Simulation summary

| crystal | symmetry | functional | atomic volume [Å³ per atom] | experimental value |
|---|---|---|---|---|
| orthorhombic Fe<sub>4</sub>O<sub>5</sub> | Cmcm | r2SCAN+U | 10 | volume = 9.94 Å³/atom (diffraction) |